Simulation summary

Q: What does BLYP give for NaBrF2 [No. 194]?
A: The V/N is 19.9 A^3/atom.

Q: What does r2SCAN give for Ca3STe2 [No. 164]?
A: The V/N is 29.2 A^3/atom.

Measurements on Ba3BPO3 (P63/mmc) find a volume of 22.13 Å³/atom (diffraction).
Q: What does MS-PBEl give for Ba3BPO3 [No. 194]?
A: The V/N is 22.9 A^3/atom.

Q: What does LDA give for ordered Mg0.5Zn0.5O [No. 12] (-3% uniaxial strain along [010])?
A: The V/N is 9.1 A^3/atom.

Task: estimate the HSE06+D3(BJ) result for Mg2Ta2IBr7 [Cm].
Answer: V/N 25.2 A^3/atom

Q: What does PBEsol give for RbNaMgO2 [C2/c] (at 5 GPa)?
A: The V/N is 14.7 A^3/atom.

Q: What does PET-OMat-S (machine-learned potential) give for ZrTa3Cr8 [No. 115]?
A: The V/N is 14.1 A^3/atom.

Q: What does LDA give for RbMgAsBr5Cl [P1]?
A: The V/N is 31.8 A^3/atom.

Task: estimate the HSE06 result for HgCd3STe3 [No. 156].
Answer: V/N 32.8 A^3/atom

Q: What does PET-OMat-S (machine-learned potential) give for Ga3AlN2As2 [No. 156]?
A: The V/N is 16.9 A^3/atom.

Task: estimate the LDA result for BaYPd2P2 [No. 164].
Answer: V/N 20.4 A^3/atom

Q: What does r2SCAN give for Hg2ZnSe3 [P3m1] (at 4 GPa)?
A: The V/N is 25.5 A^3/atom.

Q: What does r2SCAN give for Ba2CaScSb2 [No. 115]?
A: The V/N is 35.2 A^3/atom.

Task: estimate the Stillinger-Weber (force field) result for Cd3HgS2Se2 [R3m].
Answer: V/N 26.3 A^3/atom

Task: estimate the r2SCAN result for Ca3CuSn2 [P4/mmm].
Answer: V/N 25.9 A^3/atom

Task: estimate the LDA result for MnZnS2 [No. 115].
Answer: V/N 17.7 A^3/atom

Q: What does r2SCAN give for Rb4I3BrF4 [No. 38]?
A: The V/N is 29.6 A^3/atom.

Q: What does PBEsol give for Fr2AgGaF6 [No. 225] (-1.5% biaxial strain in the (111) plane)?
A: The V/N is 17.1 A^3/atom.

Task: estimate the MACE-MPA-0 (machine-learned potential) result for TaNi2P2 [No. 164].
Answer: V/N 13.5 A^3/atom

Task: estimate the LAK result for Ba2TlTaO6 [No. 225].
Answer: V/N 15.4 A^3/atom

Q: What does PBEsol give for Hg7SeTe6 [No. 160]?
A: The V/N is 33.7 A^3/atom.

Task: estimate the BEEF-vdW result for Mo3Ir [Pm-3n] (at 2.5 GPa).
Answer: V/N 15.5 A^3/atom

When unstrained Li2O (Fm-3m) is measured, the volume is 8.26 Å³/atom (diffraction).
Q: What does PBEsol give for Li2O [No. 225] (-4.5% biaxial strain in the (110) plane)?
A: The V/N is 7.5 A^3/atom.

Q: What does r2SCAN+rVV10 give for WCu4 [No. 12]?
A: The V/N is 12.6 A^3/atom.

Task: estimate the r2SCAN result for BeMg3Te4 [No. 8] (-0.5% uniaxial strain along [010]).
Answer: V/N 30.7 A^3/atom

Q: What does SCAN give for Mg2CdZnO4 [No. 115]?
A: The V/N is 12.8 A^3/atom.

Task: estimate the r2SCAN result for Ga5N2P2As [No. 44].
Answer: V/N 16.6 A^3/atom

Q: What does MACE-MPA-0 (machine-learned potential) give for AgGaSeTe [No. 9] (at 3 GPa)?
A: The V/N is 26.9 A^3/atom.

Q: What does GFN1-xTB (tight binding) give for Ge2Si [P3m1] (-1.5% biaxial strain in the (0001) plane)?
A: The V/N is 23.1 A^3/atom.

Q: What does r2SCAN give for MgCd3Zn3Se7 [No. 160]?
A: The V/N is 25.8 A^3/atom.

Task: estimate the r2SCAN result for Ag3CuAu2Sn2 [No. 38].
Answer: V/N 18.2 A^3/atom

Task: estimate the vdW-DF result for BaPdO3 [No. 12].
Answer: V/N 15.9 A^3/atom